Simulation summary

Calculations on Zr$_{3}$Ti$_{3}$In$_{2}$C$_{2}$ (Pmmm) with PBEsol (remark: doubtful: it includes the strain energy of another functional's geometry) yield an enthalpy of formation of -0.60 eV per atom. Calculations on La$_{4}$CuAlO$_{8}$ (C2/m) with WC (remark: doubtful: it includes the strain energy of another functional's geometry) yield an enthalpy of formation of -2.97 eV per atom. Calculations on GeSi9 (I-4m2) with r2SCAN (remark: doubtful: it includes the strain energy of another functional's geometry) yield an enthalpy of formation of 0.00 eV per atom. With PBEsol, we obtain for LiIr (P-6m2) an enthalpy of formation of -0.20 eV per atom. Calculations on Cd$_{4}$SSe$_{3}$ (P3m1) with r2SCAN yield an enthalpy of formation of -0.77 eV per atom. Calculations on TiTaRuAl (Pmmm) with PBE (remark: doubtful: it relaxed to a cell whose proportions differ from the given one's by over 8%) yield an enthalpy of formation of -0.36 eV per atom. Calculations on MgCd$_{7}$S$_{6}$Se$_{2}$ (P3m1) with PBEsol yield an enthalpy of formation of -0.70 eV per atom. Calculations on gallium monosulfide (GaS) (R3m) with PBE+D3(BJ) yield an enthalpy of formation of -0.73 eV per atom. Experimentally, GaS (P63/mmc) has a formation enthalpy of -210 kJ/mol (298 K, thermochemical tables). With vdW-DF2, we obtain for PtPdSi (P3m1) (remark: doubtful: it includes the strain energy of another functional's geometry) an enthalpy of formation of -0.35 eV per atom. With PET-OMat-S (machine-learned potential), we obtain for ScMn$_{6}$Sn$_{3}$Si$_{3}$ (P-6m2) an enthalpy of formation of -0.20 eV per atom. With PBE, we obtain for InGa$_{2}$As$_{3}$ (Cm) an enthalpy of formation of -0.28 eV per atom. With r2SCAN, we obtain for MgZnHf$_{2}$O$_{6}$ (R3) (remark: doubtful: it includes the strain energy of another functional's geometry) an enthalpy of formation of -3.11 eV per atom. With MS2, we obtain for TaW$_{2}$MoP$_{4}$ (Amm2) an enthalpy of formation of -0.54 eV per atom. With SevenNet-0 (machine-learned potential), we obtain for Y$_{2}$CoSn$_{8}$ (P4/mmm) an enthalpy of formation of -0.37 eV per atom. With r2SCAN, we obtain for MgHgZn$_{2}$S$_{4}$ (P3m1) (P3m1 order with 10% unlike pairs) an enthalpy of formation of -0.92 eV per atom. With SevenNet-l3i5 (machine-learned potential), we obtain for Sr$_{2}$TiZrO$_{6}$ (I4/m) an enthalpy of formation of -3.18 eV per atom.